{"formula": "trigonal Ta3Mo2CrN6", "sg": "P3m1, #156", "case": "ε_biax = +1% in the (0001) plane", "xc": "PBEsol", "average DOS within approximately ±0.4 eV of the Fermi level [states/eV per atom]": 0.448, "energy relative to the unstrained structure [meV per atom]": 4.102, "mean in-plane stress σ∥ (positive = tensile) [GPa]": 7.057}
{"formula": "Ti3P-type Ta3Si", "case": "uniaxial [001] strain of +0.8%", "xc": "PBEsol", "average DOS within approximately ±0.4 eV of the Fermi level [states/eV per atom]": 0.584, "energy relative to the unstrained structure [meV per atom]": 0.740, "uniaxial stress (+ tensile, − compressive) [GPa]": 1.881}
{"formula": "orthorhombic Nb2WSnSe8", "sg": "Imm2, #44", "xc": "LAK", "remark": "doubtful", "average DOS within approximately ±0.4 eV of the Fermi level [states/eV per atom]": 0.529}
{"formula": "Au5Ag6In3", "sg": "P3m1", "case": "-2.25% biaxial strain in the (0001) plane, other dimensions held", "xc": "PBEsol", "average DOS within approximately ±0.4 eV of the Fermi level [states/eV per atom]": 0.259, "mean in-plane stress σ∥ (positive = tensile) [GPa]": -6.308}
{"formula": "MoCrSb4", "sg": "P2", "xc": "PBE", "average DOS within approximately ±0.4 eV of the Fermi level [states/eV per atom]": 0.646, "maximum spin magnetic moment on a single atom [μ_B]": 2.779}
{"formula": "VSi5C6", "sg": "P-4m2", "case": "at 2.5 GPa", "xc": "PBE", "average DOS within approximately ±0.4 eV of the Fermi level [states/eV per atom]": 0.212}
{"formula": "orthorhombic SiC", "sg": "Pmm2, #25", "case": "ε_biax = +1.5% in the (100) plane", "xc": "GFN1-xTB (tight binding)", "average DOS within approximately ±0.4 eV of the Fermi level [states/eV per atom]": 0.242, "energy relative to the unstrained structure [meV per atom]": 5.102, "mean in-plane stress σ∥ (positive = tensile) [GPa]": 4.609}
{"formula": "hexagonal YMn6Sn6", "sg": "P6/mmm, #191", "case": "under uniaxial strain of +2.4% in the [0001] direction, other dimensions fixed", "lab value": "unstrained YMn6Sn6 (P6/mmm): ordered moment = 2.25 μB (for Mn, 2 K, neutron diffraction)", "xc": "PBE", "average DOS within approximately ±0.4 eV of the Fermi level [states/eV per atom]": 0.612, "spin polarization P close to the Fermi level [%]": -18.78, "maximum spin magnetic moment on a single atom [μ_B]": 2.432, "energy relative to the unstrained structure [meV per atom]": 6.733, "uniaxial stress (+ tensile, − compressive) [GPa]": 4.830}
{"formula": "hexagonal Ti", "sg": "P6/mmm, #191", "xc": "LDA", "average DOS within approximately ±0.4 eV of the Fermi level [states/eV per atom]": 1.153}
{"formula": "monoclinic In3Al3N4P2", "sg": "Cm, #8", "case": "cell parameters taken from Ga3Al3N4P2", "xc": "vdW-DF-C09", "average DOS within approximately ±0.4 eV of the Fermi level [states/eV per atom]": 0.064}
{"formula": "trigonal Pd4Cu5Sn3", "sg": "P3m1, #156", "case": "cell parameters taken from Ni4Cu5Sn3", "xc": "PBE", "average DOS within approximately ±0.4 eV of the Fermi level [states/eV per atom]": 0.314}
{"formula": "AuCoSe2", "sg": "Amm2", "xc": "PBE", "average DOS within approximately ±0.4 eV of the Fermi level [states/eV per atom]": 0.786, "spin polarization P close to the Fermi level [%]": -47.54, "maximum spin magnetic moment on a single atom [μ_B]": 2.015}
{"formula": "monoclinic In5GaSb6", "sg": "C2/m, #12", "case": "shear strain of +1.2% between the [010] and [001] directions", "xc": "r2SCAN", "remark": "doubtful", "average DOS within approximately ±0.4 eV of the Fermi level [states/eV per atom]": 0.514}
{"formula": "monoclinic Zr4GeSb7", "sg": "Pm, #6", "xc": "LAK", "average DOS within approximately ±0.4 eV of the Fermi level [states/eV per atom]": 0.260}
{"formula": "monoclinic Na2RuO3", "sg": "C2/m, #12", "xc": "LDA", "average DOS within approximately ±0.4 eV of the Fermi level [states/eV per atom]": 0.607, "spin polarization P close to the Fermi level [%]": 0.07, "maximum spin magnetic moment on a single atom [μ_B]": 0.723}
{"formula": "cubic Sn", "sg": "Pm-3m, #221", "case": "optimized from Pm-3m input geometry", "xc": "PBE", "remark": "doubtful", "average DOS within approximately ±0.4 eV of the Fermi level [states/eV per atom]": 0.602}